DFT results

Calculations on MoW₂O₉ (space group Cmmm, no. 65) (ε_biax = +3.6% in the (001) plane) with DFT (PBE) (remark: doubtful) yield an energy relative to the unstrained cell of 49.08 meV/atom. Calculations on Al₃B₅N₈ (space group Pm, no. 6) with PBE+D3(BJ) yield an energy of formation of -0.87 eV per atom. Calculations on B₄AsPN₂ (space group P-42m, no. 111) with PET-OMAD-S (machine-learned potential) yield a bulk modulus of 211 GPa. Calculations on MoHfO₅ (space group Pmn2₁, no. 31) (at 6 GPa) with DFT (PBEsol) yield a longest distance from O to its first shell of neighbours of 2.014 Å and a change in volume of -3.491 %. Calculations on ordered Hf₀.₅Ti₀.₅NiSn (space group Pmn2₁, no. 31) (ε_biax = +1.5% in the (100) plane) with DFT (PBE) yield a lattice constant a of 4.227 Å, a lattice constant b of 8.661 Å, a lattice constant c of 6.139 Å, a density of 8.587 g/cm³, a mean distance to the nearest neighbour of 2.604 Å and a shortest distance from Hf to its first shell of neighbours of 2.621 Å. When BP (F-43m) is measured, the Poisson's ratio is 0.15 (polycrystal, derived from nanoindentation modulus and X-ray bulk modulus) and the Knoop hardness is 3200 kgf/mm² (100 g load). When BP (sphalerite, F-43m) is measured, the Debye temperature is 980 K (approximate). With PET-OMat-S (machine-learned potential), we obtain for wurtzite BP (space group P63mc) an elastic constant C44 of 137.2 GPa, a Poisson's ratio (Hill average) of 0.123, a Vickers hardness (empirical estimate) of 23.88 GPa, a longitudinal speed of sound in a polycrystal of 11.17 km/s, a transverse speed of sound in a polycrystal of 7.325 km/s and an elastic Debye temperature of 1050 K. With DFT (PBE), we obtain for GeAs2S2Te2 (space group I-4m2) a volume of 24.0 Å³ per atom. Calculations on Sr3Hf2ZrO9 (space group P4/mmm) (+3% biaxial strain in the (001) plane) with SCAN yield a calculated band gap of 3.79 eV. Calculations on BaSrHf2O6 (space group P4/mmm) with DFT (PBE) yield an energy of formation of -3.38 eV per atom. Calculations on SnIn₅ (space group R32, no. 155) with DFT (PBEsol) yield a volume of 25.8 Å³ per atom. With rigid-ion Morse (force field), we obtain for ScGdO₃ (space group Pnma, no. 62) (ε_biax = -1.5% in the (001) plane) an energy relative to the unstrained cell of 5.427 meV/atom and a mean in-plane stress, positive in tension of -4.680 GPa. In the lab, GaAs (F-43m) shows a highest zone-centre phonon of 269.1 cm⁻¹ (polycrystal, 295 K, micro-Raman). With DFT-LDA, we obtain for GaAs (space group P63/mmc) (remark: without LO-TO splitting) a top optical phonon of 333 cm⁻¹. With CHGNet 0.3.0 (machine-learned potential), we obtain for CrAgSeTe (space group R3m, no. 160) a volume of 27.7 Å³ per atom. With DFT (PBEsol), we obtain for AlB2-type YB₂ (ε_biax = +2.4% in the (0001) plane) a density of states within about 0.2 eV of the Fermi level of 0.314 states/eV per atom, a mean Fermi velocity of 6.046 10⁵ m/s, an energy relative to the unstrained cell of 16.32 meV/atom and a mean in-plane stress, positive in tension of 8.949 GPa. Calculations on tetrarooseveltite (BiAsO₄) (ε_biax = -2% in the (001) plane) with AM05 yield a mean electron mass of 0.58 electron masses. With PBE+D3(BJ), we obtain for NbW3S8 (space group P-6m2) (+1% uniaxial strain along [0001]) a density of states within about 0.4 eV of the Fermi level of 0.189 states/eV per atom, an energy relative to the unstrained cell of 0.263 meV/atom and a uniaxial stress, positive in tension of 0.649 GPa. With PET-OMAD-S (machine-learned potential), we obtain for WTiN (space group P4/nmm, no. 129) an energy of formation of -0.43 eV per atom. Calculations on Ga₂B₃N₃P₂ (space group Cm, no. 8) (at 5 GPa) with DFT (r2SCAN) yield a volume of 10.1 Å³ per atom. With DFT (PBE), we obtain for MoNi₆Si₆ (space group P6/mmm, no. 191) (ε_biax = +2.4% in the (0001) plane) a volume of 12.4 Å³ per atom. Calculations on VTaLi₂O₆ (space group R3, no. 146) (uniaxially strained by +2% along [0001]) with optB88-vdW (remark: doubtful) yield a mean electron mass of 2.81 electron masses. With PET-OMat-S (machine-learned potential), we obtain for ordered In₀.₅Ga₀.₅P₀.₂₅Sb₀.₇₅ (space group Amm2, no. 38) (ε_biax = +0.8% in the (001) plane) an energy relative to the unstrained cell of 0.780 meV/atom and a mean in-plane stress, positive in tension of 0.505 GPa. Calculations on MgBe₃O₄ (space group I-42m, no. 121) with r2SCAN+rVV10 yield a bulk modulus of 195 GPa. With DFT (PBE), we obtain for tetragonal BeSO₄ (at 8 GPa) (remark: without LO-TO splitting) a top optical phonon of 1089 cm⁻¹. Calculations on ordered Zr₀.₅Ti₀.₅Cu (space group Amm2, no. 38) (+1.6% (100) biaxial strain, out-of-plane dimension fixed) with optB86b-vdW yield a density of states within about 0.2 eV of the Fermi level of 1.200 states/eV per atom and a mean Fermi velocity of 1.889 10⁵ m/s. With DFT (PBEsol), we obtain for Na2GaBC2 (space group P-6m2) (remark: doubtful) an energy of formation of 0.47 eV per atom. Calculations on SiO2 (space group C2) (+1.5% biaxial strain in the (001) plane) with BKS (force field) yield an energy relative to the unstrained cell of 3.324 meV/atom and a mean in-plane stress, positive in tension of 2.021 GPa. With PBE+U, we obtain for Ca2ReCrO6 (space group Fm-3m) a net moment of 0.10 μB per atom. Calculations on Ni₂PtCoSi₄ (space group Pm, no. 6) (uniaxially strained by -1% along [001]) with DFT (r2SCAN) yield a longest distance from Ni to its first shell of neighbours of 2.765 Å and a mean transverse strain of 0.313 %. Calculations on Ga3N2As (space group P63mc) with DFT (PBEsol) yield a density of 5.898 g/cm³, a mean distance to the nearest neighbour of 2.030 Å, a lattice constant a of 3.420 Å, a lattice constant c of 17.36 Å and a mean distance from the As site to its 4 nearest neighbours of 2.354 Å. Experimentally, unstrained Na2PdC2 (P-3m1) has a smallest direct gap of 2.09 eV (powder, diffuse reflectance). Calculations on Na2PdC2 (space group P-3m1) (-1% biaxial strain in the (0001) plane) with HSE06@PBE yield a calculated smallest direct gap of 1.732 eV. As measured, unstrained LiH (Fm-3m) has a volume of 8.16 Å³/atom (diffraction). Calculations on rock-salt LiH (uniaxially strained by +2% along [111]) with DFT (PBE) yield a volume of 8.2 Å³ per atom. With DFT (PBEsol), we obtain for ordered Hf₀.₅Zr₀.₅GeO₄ (space group C2/m, no. 12) (remark: doubtful) a mean electron mass of 1.01 electron masses.